Calculated properties

## Ca4ZnBi (P4mm)
DFT (PBE) results
frequency of the lowest Γ-point optical mode (negative values denote imaginary frequencies): -89.85 cm-1

## ordered In0.5Ga0.5Se, sheet
DFT-LDA results
frequency of the lowest Γ-point optical mode (negative values denote imaginary frequencies): 44.31 cm-1

## ZrGeSiN4 (Cm)
PET-OMAD-S (machine-learned potential) results
frequency of the lowest Γ-point optical mode (negative values denote imaginary frequencies): 58.79 cm-1

## ferroelectric NaNO2, under uniaxial strain of +2% in the [010] direction
DFT (PBE) results
frequency of the lowest Γ-point optical mode (negative values denote imaginary frequencies): 120.4 cm-1
average electronic part of the relative permittivity: 2.197
directionally averaged long-wavelength refractive index: 1.482
experimental value: unstrained NaNO2 (Imm2): refractive index = 1.3455 (single crystal, along a, minimum deviation)

## ordered Sn0.5Ge0.5 (P6_3mc), under uniaxial strain of -1.6% in the [11-20] direction
DFT-LDA results
frequency of the lowest Γ-point optical mode (negative values denote imaginary frequencies): 39.61 cm-1

## KSbSe2 (P2/c), -4.5% biaxial strain in the (100) plane, other dimensions held
PET-MAD-S 1.6 (machine-learned potential) results
frequency of the lowest Γ-point optical mode (negative values denote imaginary frequencies): 20.24 cm-1

## In2NP (P3m1), [1-100]–[0001] shear strain: +4.5%
PET-MAD-S 1.6 (machine-learned potential) results
frequency of the lowest Γ-point optical mode (negative values denote imaginary frequencies): 68.26 cm-1

## YScAlN3 (Imm2)
DFT (PBE) results
frequency of the lowest Γ-point optical mode (negative values denote imaginary frequencies): -223.0 cm-1

## cadmoselite (CdSe), under uniaxial strain of +2% in the [0001] direction
PET-OMat-S (machine-learned potential) results
frequency of the lowest Γ-point optical mode (negative values denote imaginary frequencies): 37.65 cm-1

## ordered Sn0.5Si0.5O2 (F-43m)
PBE+U results
frequency of the lowest Γ-point optical mode (negative values denote imaginary frequencies): -122.8 cm-1

## alpha-MoB2 (P6/mmm), -3% (0001) biaxial strain, out-of-plane dimension fixed
PET-OMAD-S (machine-learned potential) results
frequency of the lowest Γ-point optical mode (negative values denote imaginary frequencies): 351.6 cm-1

## NbP (I4_1md), under uniaxial strain of +3% in the [001] direction
DFT (PBE) results
frequency of the lowest Γ-point optical mode (negative values denote imaginary frequencies): 176.0 cm-1

## ordered Cd0.5Mg0.5S0.5Se0.5 (P3m1)
DFT (PBE) results
frequency of the lowest Γ-point optical mode (negative values denote imaginary frequencies): 49.60 cm-1

## ordered In0.25Ga0.25Al0.5P (P3m1), under biaxial strain of +1.5% in the (0001) plane
PET-OMat-S (machine-learned potential) results
frequency of the lowest Γ-point optical mode (negative values denote imaginary frequencies): 56.64 cm-1

## HFeSe2 (Pnnm)
PET-OMat-S (machine-learned potential) results
frequency of the lowest Γ-point optical mode (negative values denote imaginary frequencies): 134.9 cm-1

## anatase HfO2 (I4_1/amd), [110]–[001] shear strain: +3.6%
DFT (PBEsol) results
frequency of the lowest Γ-point optical mode (negative values denote imaginary frequencies): 116.5 cm-1
average electronic part of the relative permittivity: 4.143
experimental value: unstrained HfO2 (phase not stated): electronic permittivity = 4 (refractive index squared)

## MgPbPAs (R3m)
PET-MAD-S 1.6 (machine-learned potential) results
frequency of the lowest Γ-point optical mode (negative values denote imaginary frequencies): 43.20 cm-1

## ordered In0.5Al0.5As0.5Sb0.5 (Pmm2), same cell size and shape as InAlPSb
DFT (PBEsol) results
frequency of the lowest Γ-point optical mode (negative values denote imaginary frequencies): 44.68 cm-1

## Ga3PBi2 (Imm2)
DFT (PBE) results
frequency of the lowest Γ-point optical mode (negative values denote imaginary frequencies): 36.28 cm-1

## PbZnTe2, sheet
PET-MAD-S 1.6 (machine-learned potential) results
frequency of the lowest Γ-point optical mode (negative values denote imaginary frequencies): 22.19 cm-1

## Pb2TiNbO6 (P4/mmm)
MACE-MPA-0 (machine-learned potential) results
frequency of the lowest Γ-point optical mode (negative values denote imaginary frequencies): -71.96 cm-1

## RbLuSe2 (R-3m), [11-20]–[1-100] shear strain: +4.5%
SevenNet-0 (machine-learned potential) results
frequency of the lowest Γ-point optical mode (negative values denote imaginary frequencies): 56.15 cm-1

## trigonal Cs3Sb2Br9 (P-3m1)
MACE-MPA-0+D3(BJ) (machine-learned potential) results
frequency of the lowest Γ-point optical mode (negative values denote imaginary frequencies): 18.66 cm-1

## hcp Co (P63/mmc), at 5 GPa
PET-OMat-S (machine-learned potential) results
frequency of the lowest Γ-point optical mode (negative values denote imaginary frequencies): 211.4 cm-1